DFT results

BaNiSn3 [I4mm, tetragonal] | PBEsol | electron-phonon resistivity at 300 K: 19.3 micro-ohm cm
Cu3Au-type ScPt3 | r2SCAN | electron-phonon resistivity at 300 K: 16.3 micro-ohm cm
Ca2CoRhH6 [Fm-3m, cubic] | r2SCAN | electron-phonon resistivity at 300 K: 3.9 micro-ohm cm
Pt2Be [I4/mmm, tetragonal] | PBEsol | electron-phonon resistivity at 300 K: 4.7 micro-ohm cm
ThNbGe [P4/nmm, tetragonal] | r2SCAN | electron-phonon resistivity at 300 K: 21.5 micro-ohm cm
Pd5InAs [P4/mmm, tetragonal] | PBEsol | electron-phonon resistivity at 300 K: 11.6 micro-ohm cm
Li2PdAg2 [I4/mmm, tetragonal] | r2SCAN | electron-phonon resistivity at 300 K: 4.9 micro-ohm cm
rock-salt ScS [Fm-3m, cubic] | PBEsol | electron-phonon resistivity at 300 K: 25.6 micro-ohm cm; vs observed: resistivity = 20 μΩ cm (300 K)
Lu3Ru3GeAs2 [P-62m] | r2SCAN | electron-phonon resistivity at 300 K: 14.3 micro-ohm cm
SrCu2Si [R-3m, rhombohedral] | r2SCAN | electron-phonon resistivity at 300 K: 14.0 micro-ohm cm
LiYPb [P-6m2, hexagonal] | r2SCAN | electron-phonon resistivity at 300 K: 66.9 micro-ohm cm
D023 HfAl3 [I4/mmm, tetragonal] | r2SCAN | electron-phonon resistivity at 300 K: 11.1 micro-ohm cm; vs observed: resistivity = 16.8 μΩ cm (293 K)
ScTi2N3 [Immm, orthorhombic] | PBEsol | electron-phonon resistivity at 300 K: 15.9 micro-ohm cm
NaHf3N4 [R-3m, rhombohedral] | PBEsol | electron-phonon resistivity at 300 K: 114.3 micro-ohm cm
Hf2GeSiTe2 [P-4m2, tetragonal] | r2SCAN | electron-phonon resistivity at 300 K: 16.5 micro-ohm cm
LiPt2Zn [I4/mmm, tetragonal] | r2SCAN | electron-phonon resistivity at 300 K: 4.3 micro-ohm cm